Calculated properties

hybrid DFT (HSE06) gives trigonal thallium(I) tellurite [P3, trigonal] a calculated band gap of 3.11 eV.

hybrid DFT (HSE06) gives RbLi2LaF6 [P4/mmm] a calculated band gap of 7.94 eV.

hybrid DFT (HSE06) gives Rb10CdBr12F48 [P422] a calculated band gap of 4.62 eV.

hybrid DFT (HSE06) gives ullmannite-type IrSbSe a calculated band gap of 1.91 eV.

hybrid DFT (HSE06) predicts that K4OBr2 [I4/mmm] has a calculated band gap of 2.20 eV.

hybrid DFT (HSE06) predicts that CdPt3O6 [Cmmm] has a calculated band gap of 1.24 eV.

r2SCAN+rVV10 gives tetragonal CaPd2CuAs [P4/nmm, tetragonal] a calculated band gap of 0.00 eV.

hybrid DFT (HSE06) gives emplectite BiCuS2 a calculated band gap of 1.32 eV. Experiment gives it a band gap of 1.65 eV.

r2SCAN+rVV10 predicts that monoclinic potassium chlorate(V) [P2_1/m, monoclinic] has a calculated band gap of 5.87 eV. In experiments on it, the band gap is 8.0 eV (reflection and photoemission yield spectra).

HSE06 with spin-orbit coupling predicts that hexagonal KNbS2 [P6_3/mmc, hexagonal] has a calculated band gap of 1.36 eV.

hybrid DFT (HSE06) gives CsHF2 [Pmn21] a calculated band gap of 8.39 eV.

DFT-PBEsol predicts that monoclinic SbAsO4 [P2_1/m, monoclinic] has a calculated band gap of 3.20 eV.